{"formula": "hexagonal Ni3InSn2 intermetallic", "sg": "P6/mmm", "case": "+3% (0001) biaxial strain", "xc": "HSE06 hybrid DFT", "calculated band gap [eV]": 0.0}
{"formula": "CuInS2", "sg": "R3m", "xc": "GGA-PBEsol", "calculated band gap [eV]": 0.0, "measured": "CuInS2 (chalcopyrite, I-42d): band gap 1.6 eV (single crystal, optical absorption)"}
{"formula": "Ba2LaTaO6", "sg": "R-3", "xc": "r2SCAN+D3(BJ)", "calculated band gap [eV]": 4.2}
{"formula": "rhombohedral AsBiLu2", "sg": "R-3m", "case": "(0001) plane strained biaxially by +2.4%, remaining dimensions unchanged", "xc": "HISS", "calculated band gap [eV]": 0.0}
{"formula": "trigonal copper oxide CuO", "sg": "P3m1", "xc": "vdW-DF-cx", "calculated band gap [eV]": 0.0}
{"formula": "monoclinic Br4F4Pb3Sn", "sg": "Cm", "case": "+1.6% strain along the [010] axis, no transverse cell relaxation", "xc": "GW (G0W0@r2SCAN)", "calculated band gap [eV]": 3.8}
{"formula": "tetragonal NbNi intermetallic", "sg": "P4/nmm", "xc": "DFT-LDA", "calculated band gap [eV]": 0.0}
{"formula": "trigonal zirconium tantalum vanadium nitride Zr2TaVN4", "sg": "P3m1", "xc": "TPSS", "calculated band gap [eV]": 0.0}